According to r2SCAN+rVV10, a (11-20)-oriented surface of rhombohedral CoRhF6 [R-3, rhombohedral] (5.0 Å thick) has a maximum local spin moment of 2.968 μB.
According to PBEsol+U, the (110) surface of V2AgO6 [P-1] (9.9 Å film) has a maximum local spin moment of 0.416 μB.
At the GGA-PBEsol level, a selenium atom occupying an antimony lattice site (SeSb) in monoclinic BaMg2Sb2 [C2/c, monoclinic] (substituted fraction x = 1/16) shows a maximum local spin moment of 0.053 μB.
According to PBEsol+U, hexagonal RbCoCl3 [P63/mmc, hexagonal] has a maximum local spin moment of 2.645 μB. In experiments on it, the ordered moment is 3.19 μB (for Co, 1.5 K, neutron powder diffraction).
According to PBEsol+SOC, BaSrLa2CoTe2O12 [R3] has a maximum local spin moment of 2.549 μB and a largest orbital moment magnitude on any atom of 0.160 μB.
At the r2SCAN+rVV10 level, tetragonal Cs2CuMnI6 [I4/mmm, tetragonal] shows a maximum local spin moment of 4.342 μB.
At the r2SCAN+rVV10 level, monoclinic Rb11SrK4Zn8Ge8 [Cm, monoclinic] (remark: doubtful) shows a maximum local spin moment of 0.015 μB.
According to r²SCAN, a (11-20)-oriented surface of trigonal MgInVCl6 [P312, trigonal] (12.6 Å thick) (remark: doubtful: the result may have an error that comes from the set-up or the analysis) has a maximum local spin moment of 1.839 μB.
According to AM05, a (010)-oriented film of Cs4RuO4 (approximately 13 Å thick, indexed in the unit cell of the ordered structure) has a maximum local spin moment of 1.332 μB.
According to GGA-PBEsol, cubic Ni3Sb4O6F6 [I-43m, cubic] (remark: not the ground state) has a maximum local spin moment of 1.665 μB.
At the DFT-LDA level, a sheet of CrGaSe3 [P21/m] (1 layer) shows a maximum local spin moment of 3.152 μB.
According to r2SCAN+rVV10, a rhenium atom occupying a tantalum lattice site (Re_Ta) in orthorhombic TaVO5 [Pnma, orthorhombic] (substituted fraction x = 1/4) (remark: doubtful: differences from other cells or methods may come from unequal k-meshes, smearings or other settings) has a maximum local spin moment of 0.802 μB.
According to SOGGA, orthorhombic FeAs2O [Pmc21, orthorhombic] has a maximum local spin moment of 3.105 μB.
At the r²SCAN level, a (11-20)-oriented surface of rhombohedral PrAlH6 [R-3m, rhombohedral] (9.4 Å thick) shows a maximum local spin moment of 1.843 μB.
According to r2SCAN+rVV10, a (001)-oriented surface of monoclinic MnCO3 [P2/c, monoclinic] (11.6 Å thick) (remark: not the ground state) has a maximum local spin moment of 4.394 μB.
At the HSE03 level, tetragonal MoGaO4 [I41md, tetragonal] shows a maximum local spin moment of 0.622 μB.
At the r2SCAN+rVV10 level, hexagonal RbNiBr3 [P63/mmc, hexagonal] (remark: not the ground state) shows a maximum local spin moment of 1.539 μB.
At the AM05 level, a tungsten atom occupying a copper lattice site (WCu) in delafossite CuInO2 [R-3m, rhombohedral] (substituted fraction x = 1/7) shows a maximum local spin moment of 0.599 μB.
At the HSE level, Rb2OsCl4Br2 [I4/mmm] shows a maximum local spin moment of 1.573 μB.
According to r²SCAN, the (001) surface of Al2V2O7 [C2/c] (9.7 Å film) has a maximum local spin moment of 0.924 μB.
At the SCAN+rVV10 level, KMnCO3F [P-6c2] (remark: not the ground state) shows a maximum local spin moment of 4.561 μB.
At the r2SCAN+rVV10 level, monoclinic CoC6N6H8O2 [C2/m, monoclinic] shows a maximum local spin moment of 2.662 μB.
According to r2SCAN+SOC, trigonal KCrS2 [P-3m1, trigonal] has a maximum local spin moment of 3.087 μB and a largest orbital moment magnitude on any atom of 0.017 μB. Experiment gives KCrS2 (R-3m) an ordered moment of 3.04 μB (for Cr, powder neutron diffraction).
At the DFT-LDA level, ZrVO4 [C2/m] shows a maximum local spin moment of 1.050 μB.
At the r²SCAN level, a (100)-oriented surface of tetragonal RbMoPO5Cl [P4/nmm, tetragonal] (9.7 Å thick) shows a maximum local spin moment of 0.882 μB.
According to HSE, the (11-20) surface of Fe3Co2Ni [P3m1] (6.1 Å film) (remark: not the ground state) has a maximum local spin moment of 3.358 μB.
According to TASK, Ca2MnO4 [Cmce] (remark: not the ground state) has a maximum local spin moment of 2.988 μB. Experiment gives Ca2MnO4 (K2NiF4 type) an ordered moment of 2 μB (for Mn, neutron diffraction).
According to r²SCAN, a neutral vacancy on the chlorine sublattice (VCl) in monoclinic SrInClBr2 [P21/m, monoclinic] (supercell size: 30 atoms) (remark: doubtful: a label or description may not fit the structure that was computed) has a maximum local spin moment of 0.158 μB.
At the TASK level, tetragonal EuCrO4 [I41/amd, tetragonal] shows a maximum local spin moment of 6.188 μB.
At the HSE12s level, tetragonal Sr2Ru2O7 [I41/amd, tetragonal] shows a maximum local spin moment of 1.870 μB.
At the r²SCAN level, an antimony atom occupying a magnesium lattice site (SbMg) in tetragonal SrMg2H6 [P4/mmm, tetragonal] (substituted fraction x = 1/8) (remark: doubtful) shows a maximum local spin moment of 0.070 μB.
At the DFT-LDA level, a (101)-oriented surface of tetragonal BaSr2Fe2O6 [I4/mmm, tetragonal] (3.8 Å thick) (remark: not the ground state) shows a maximum local spin moment of 3.793 μB.